First-principles data

Sb3ScSe4Te2 (Cm, #8) by DFT-LDA (remark: doubtful: it includes the strain energy of another functional's geometry) → formation energy -0.52 eV atom⁻¹
Ag2PdS (Cmcm, #63) by hybrid DFT (HSE06) (remark: doubtful: it includes the strain energy of another functional's geometry) → formation energy -0.26 eV atom⁻¹
CaMg (Pm-3m, #221) by DFT (PBEsol) → formation energy -0.09 eV atom⁻¹
P4Pb3 (P-43m, #215) by PBEsol+D3 (remark: doubtful: this method may have relaxed the cell to another structure than the given one) → formation energy 0.27 eV atom⁻¹
BiAlBr6 (R-3) by hybrid DFT (HSE06) (remark: doubtful: it includes the strain energy of another functional's geometry) → formation energy -0.96 eV atom⁻¹
Sn3Zn2SeTe4 (R3m) by PET-MAD-S 1.6 (machine-learned potential) (remark: doubtful: it relaxed to a cell whose proportions differ from the given one's by over 8%) → formation energy -0.31 eV atom⁻¹
MoSe10Ta4 (R3m, #160) by PET-OMAD-S (machine-learned potential) (remark: doubtful: it includes the strain energy of another functional's geometry) → formation energy -0.80 eV atom⁻¹
HfNbScTi5 (Amm2, #38) by DFT (r2SCAN) → formation energy 0.07 eV atom⁻¹
InGaSe2 (P4/mmm) by DFT (r2SCAN) → formation energy -0.46 eV atom⁻¹
W3Ta2TiAl2 (Pm) by optPBE-vdW → formation energy -0.11 eV atom⁻¹
Cd5BeS3Te3 (Cm) by hybrid DFT (HSE06) → formation energy -0.64 eV atom⁻¹
HgInPdPt (Pmmm, #47) by hybrid DFT (HSE06) (remark: doubtful: it includes the strain energy of another functional's geometry) → formation energy -0.45 eV atom⁻¹
AgSTeY (R-3m, #166) by r2SCAN+rVV10 → formation energy -1.39 eV atom⁻¹
MoS4W (Cm, #8) by HSE06+D3(BJ) (remark: doubtful: it includes the strain energy of another functional's geometry) → formation energy -1.02 eV atom⁻¹
Ge2NbSi4W2 (Fmm2, #42) by PET-OMAD-S (machine-learned potential) → formation energy -0.35 eV atom⁻¹
CaNi5AlGa (Cmcm) by DFT (PBEsol) → formation energy -0.24 eV atom⁻¹
Rh5MgAl4 (P4/mmm) by PET-OMat-S (machine-learned potential) → formation energy -1.00 eV atom⁻¹
TmMn2Ge2 (I4/mmm) by PET-OMat-S (machine-learned potential) → formation energy -0.49 eV atom⁻¹
Ni4S4Ti (I-42m, #121) by AM05 → formation energy -0.56 eV atom⁻¹
ZrSPo (Pnma) by r2SCAN+D3(BJ) → formation energy -1.32 eV atom⁻¹
OSi3Ti4 (Cmmm, #65) by DFT (PBEsol) → formation energy -0.85 eV atom⁻¹
Li3PO4 (Pnma) by DFT-LDA (remark: doubtful: it includes the strain energy of another functional's geometry) → formation energy -2.72 eV atom⁻¹; vs measured: Li3PO4 (Pmn21): formation enthalpy -2096 kJ/mol (powder, 298.15 K, evaluated thermochemical data)
BiLu4P3 (Pm-3m, #221) by vdW-DF2 → formation energy -1.19 eV atom⁻¹
CH7Al3O (P-1, #2) by DFT-LDA (remark: doubtful: it includes the strain energy of another functional's geometry) → formation energy 0.05 eV atom⁻¹
TiRh (P4/mmm) by DFT (r2SCAN) → formation energy -0.80 eV atom⁻¹; vs measured: TiRh (phase not stated): formation enthalpy -143 kJ/mol (calorimetry at 1400 K, high-temperature mixing calorimetry)
PtNi3O6 (R3) by hybrid DFT (HSE06) (remark: not the ground state; doubtful: it includes the strain energy of another functional's geometry) → formation energy -0.98 eV atom⁻¹
Y2S2Te (P-3m1) by hybrid DFT (HSE06) → formation energy -2.11 eV atom⁻¹
CKN5O2 (Cc, #9) by DFT-LDA (remark: doubtful: it includes the strain energy of another functional's geometry) → formation energy -0.55 eV atom⁻¹
C30H36Br2N2S4 (P-1, #2) by LAK (remark: doubtful: it includes the strain energy of another functional's geometry) → formation energy -0.15 eV atom⁻¹
AgLaMgSi2 (I-4m2, #119) by r2SCAN-L → formation energy -0.46 eV atom⁻¹
AlMoN4Ru2 (P3m1, #156) by MACE-MPA-0 (machine-learned potential) → formation energy -0.02 eV atom⁻¹
BiSF (Pnma) by rSCAN (remark: doubtful: it includes the strain energy of another functional's geometry) → formation energy -1.41 eV atom⁻¹